At the DFT (PBEsol) level, the neutral point defect Mn_Ti in rhombohedral Mn2ZrTiO6 [R3] (periodic cell with 40 atoms) shows a computed largest eigenvalue gap in the neighborhood of the Fermi level of 0.592 eV and a computed electronic gap between occupied and empty levels of 0.592 eV.
In the lab, Mo0.5W0.5Se2 (monolayer, P63/mmc) shows an optical gap of 1.65 eV (monolayer, 12 K, photoluminescence). According to hybrid DFT (HSE06), the neutral point defect H_i in hexagonal WMoSe4 [P-6m2] (periodic cell with 24 atoms) has a computed largest eigenvalue gap in the neighborhood of the Fermi level of 0.669 eV and a computed electronic gap between occupied and empty levels of 0.000 eV.